When Al5PAs4 in R3m is calculated with DFT-PBEsol, the calculated smallest direct gap is 1.974 eV. When a (001) slab of scandium nitride (~11 Å thick, outermost Sc replaced by Y) is calculated with WC+SOC (remark: doubtful: the gap is so narrow that the bands may be crossed or inverted), the calculated smallest direct gap is 0.025 eV. When a zirconia(100) slab in P42/nmc, tetragonal (5.4 Å thick film) is calculated with PBE0@PBE, the calculated smallest direct gap is 5.126 eV. In experiments on ZrO2 (tetragonal, P42/nmc), the smallest direct gap is 5.87 eV (film, nanostructure, 5 nm layers in Al2O3 nanolaminate, Al2O3 absorption subtracted, optical transmission and reflection). We ran HSE06@PBE on a MgZnO2(11-20) slab in R3m, rhombohedral (8.1 Å thick film) and found that its calculated smallest direct gap is 3.783 eV. Experimentally, MgZnO2 (alloy, P63mc) has a band gap of 4.5 eV (film).